Computed values

alpha-germanium(II) telluride(11-20) (t_film = 8.5 Å) was studied in PBE0@PBE, where its calculated band gap equals 1.69 eV. Experimentally, bulk GeTe (distorted rock salt, R3m) has a band gap of 0.6 eV.

Within DFT-PBEsol, La2OSe2 (P21/c) (remark: doubtful) is found to have a mean electron mass of 1.36 electron masses.

Within DFT (LDA), tetragonal rutile vanadium(IV) oxide is found to have a net moment of 0.33 μB per atom.

Within DFT-PBEsol, TaGeSi(0001) (P3212) (t_film = 8.9 Å) is found to have a mean distance to the nearest neighbour of 2.591 Å, a distance between the film's outermost nuclei of 7.041 Å and a shortest distance between two atoms of 2.521 Å.

The (111) surface of NiSi2 (Fm-3m) (12.4 Å film) was studied in SevenNet-l3i5 (machine-learned potential), where its surface energy equals 0.96 J/m².

Within rVV10, Al incorporated on the Mo sublattice (Al_{Mo}) (site 4 of 4) in Mo2S2SeTe (P3m1) (1/12 substitution) (remark: doubtful) is found to have a substitution energy of 2.04 eV.

Cd incorporated on the Ga sublattice (Cd_{Ga}) (next to 3 As and 1 P) in Ga3AlPAs3 (Amm2) (with 8.33% cadmium) was studied in DFT-PBE, where its lattice constant a equals 4.006 Å, its lattice constant b equals 8.092 Å, its lattice constant c equals 11.46 Å, its mean distance from the doped site to its 4 nearest neighbours equals 2.610 Å and its change in volume per atom equals 1.193 %.

Within DFT-PBE, a neutral Ag-on-Ta antisite in AgTaS3 (Cmcm) (30-atom cell) is found to have a mean outward shift of the defect site's first shell of neighbours of 0.172 Å and a largest shift of a host atom of 0.356 Å.

Within DFT-PBE, a neutral Li interstitial defect (Li_{i}) in hafnium zirconate (Pmma) (24 atoms per supercell) (remark: doubtful) is found to have a net spin moment of the cell of 0.000 μB and a largest spin moment on one atom of 0.000 μB.

A neutral Hf-site vacancy (V_{Hf}) in MgZn2-type HfAl2 (36-atom cell, Al-rich growth conditions) was studied in DFT-PBE, where its defect formation energy equals 1.48 eV.

The (100) surface of orthorhombic OsB2 (Pmmn) (7.2 Å film) was studied in DFT-PBEsol, where its density of states within about 0.2 eV of the Fermi level equals 0.316 states/eV per atom.

Within PET-MAD-S 1.6 (machine-learned potential), WGeSi (I4mm) is found to have an energy of formation of -0.06 eV per atom.